Computed values

At the HSE06@PBE level, SnSiO₄ (C2, No. 5) (external pressure of 12 GPa) shows a calculated smallest direct gap of 3.690 eV.
According to MACE-MPA-0+D3(BJ) (machine-learned potential), Ga3Al3As5Sb (Cm) has a formation energy per atom of -0.31 eV per atom.
According to WC+SOC, bcc Ni has a density of states N(E) averaged over approximately EF ± 0.2 eV of 1.769 states/eV per atom, an avg. Fermi velocity vF of 2.460 10⁵ m/s and a largest local spin magnetic moment μ_spin of 0.556 Bohr magnetons. In the lab, Ni (Fm-3m) shows an ordered moment of 0.62 μB (for Ni, neutron scattering).
According to r²SCAN, Ga₂PAs (Cm, No. 8) has a density ρ of 4.750 g/cm³, a mean NN distance of 2.391 angstrom, a lattice parameter a of 17.11 angstrom, a b lattice parameter of 3.931 angstrom, a c of 7.864 angstrom and a β (conventional cell) of 103.3 °.
At the PBE+D3(BJ) level, Ti₂Sn₃S₅Se₅ (P3m1, No. 156) shows an atomic volume of 22.4 Å3/atom.
According to PBE, nickel tin niobium oxide (NiSnNb₂O₈) (C2/m, No. 12) has a ⟨dNN⟩ (Nb site, 4-fold coordination) of 1.869 angstrom.
At the PBE+U level, manganese vanadium tantalum oxide (Mn₂V₂Ta₂O₉) (P3̄c1, No. 165) shows a formation energy per atom of -2.71 eV per atom.
At the LDA level, AlB2-type NbB₂ (P6/mmm, No. 191) (ε_[0001] = +2%, uniaxial) (remark: without LO-TO splitting) shows a highest-frequency Γ mode without LO–TO splitting of 820 cm⁻¹.
According to MACE-MPA-0 (machine-learned potential), CaCd₂ intermetallic (P6/mmm, No. 191) has a formation energy per atom of -0.34 eV per atom.
According to rev-vdW-DF2, Cd₄AsPCl₂ (P1, No. 1) has a relative energy taking the Pm atomic ordering with 46% unlike-species pairs as zero of -41.59 meV atom⁻¹.
According to PBE, vanadium iron nickel boride (V₂Fe₁₂Ni₉B₆) (Fm3̄m, No. 225) has a largest local spin magnetic moment μ_spin of 1.710 Bohr magnetons.
At the rSCAN level, Cd3SSeTe (P3m1) shows a density of states N(E) averaged over approximately EF ± 0.2 eV of 0.155 states/eV per atom.
According to PET-MAD-S 1.6 (machine-learned potential), barium zirconium antimonide (BaZrSb₆) (C2/m, No. 12) ((001) plane strained biaxially by +2.4%) has an E_strain of 6.025 meV atom⁻¹ and a mean biaxial stress (tension positive) of 1.246 GPa.
At the PBEsol level, barium calcium titanium oxide (BaCaTi₂O₆) (Fm3̄m, No. 225) shows an atomic volume of 12.0 Å3/atom.
According to PBEsol, magnesium zinc oxide (MgZn₂O₃) (Imm2, No. 44) (ε_[001] = +2.4%, uniaxial) has an atomic volume of 11.9 Å3/atom.
At the r²SCAN level, Zr3Si3N8 (P-6) (remark: doubtful) shows a directionally averaged hole effective mass (harmonic mean) of 3.248 mₑ.